tetragonal Gd2CoAl4Ge2 (space group I4/mmm)
functional: r2SCAN+SOC
electronic density of states near the Fermi level (within about 0.2 eV): 0.260 states/eV per atom
largest local magnetic moment (spin contribution): 6.812 Bohr magnetons
magnitude of the largest atomic orbital magnetic moment: 0.012 Bohr magnetons

orthorhombic HfIrAl2 (space group Cmcm), iridium-site ruthenium (Ru_Ir), 1 out of 8
functional: r2SCAN
unit-cell parameter a: 4.136 Å
length of lattice vector b: 9.575 Å
length of lattice vector c: 6.778 Å
average of the 9 shortest interatomic distances from the doping site: 2.633 Å
volumetric strain based on volume per atom: 0.011 %

β-PbO2, (001) surface plane, 5.1 Å slab
functional: PBEsol
valence band maximum below the vacuum level: 6.33 eV

orthorhombic Sr2Ga6Al7Si (space group Immm), near pair
functional: HSE06
electronic density of states near the Fermi level (within about 0.4 eV): 0.245 states/eV per atom

monoclinic Zr2CoSi2 (space group C2/m)
functional: PBEsol
volume: 15.6 Å³/atom

tetragonal Ga2Se2Te (space group I41md), tellurium-site arsenic (As_Te), 1 out of 6
functional: PBEsol
theoretical E_gap (HOMO-LUMO): 0.190 eV

triclinic ordered In0.25Ga0.75P0.25As0.75 (space group P1), gallium-site beryllium (Be_Ga) (next to 3 As and 1 P), 1 out of 12
functional: PET-OMat-S (machine-learned potential)
ΔE_sub: 0.44 eV

ZrSnSe4 (space group Pmn21), sheet, 1 layer
functional: HSE06+D3(BJ)
remark: doubtful
theoretical E_gap: 0.43 eV

Ta5W3 (space group P4/mmm), (110) surface, 4.6 Å film
functional: HSE06
remark: doubtful
electronic density of states near the Fermi level (within about 0.2 eV): 0.523 states/eV per atom

hexagonal β-CuCNS, sulfur-site bismuth (Bi_S), 1 out of 8
functional: HSE06
remark: doubtful: the moment doesn't fit the electron count, so bands are partly filled on this k-mesh
theoretical largest gap near E_F: 1.624 eV
theoretical E_gap (HOMO-LUMO): 0.000 eV
cell spin magnetic moment: 0.802 Bohr magnetons
largest local magnetic moment (spin contribution): 0.252 Bohr magnetons
measured: undoped CuCNS (P63mc): band gap 3.6 eV

orthorhombic Zn2HfO4 (space group Pbam), hafnium-site niobium (Nb_Hf), 1 out of 4
functional: LDA
theoretical largest gap near E_F: 2.411 eV
theoretical E_gap (HOMO-LUMO): 0.000 eV

hexagonal Hf3C2Sn (space group P63/mmc), neutral boron interstitial defect (B_i), pure-element reservoirs, 36-atom supercell
functional: r2SCAN+SOC
remark: doubtful: it includes the strain energy of another functional's geometry
ΔE_f: 2.91 eV

Ir8Pt (space group I4/mmm), (101) surface, 13.9 Å film
functional: HSE03
work function Φ: 5.28 eV

triclinic TiAlV2C4 (space group P-1), neutral vanadium vacancy defect (Va_V), pure-element reservoirs, 32-atom supercell
functional: r2SCAN+rVV10
ΔE_f: 7.22 eV

monoclinic Ba2Sr6Ca (space group C2/m)
functional: LDA
electronic density of states near the Fermi level (within about 0.2 eV): 1.332 states/eV per atom

tetragonal Ti4MnCu (space group P4/mmm)
functional: optPBE-vdW
electronic density of states near the Fermi level (within about 0.4 eV): 1.330 states/eV per atom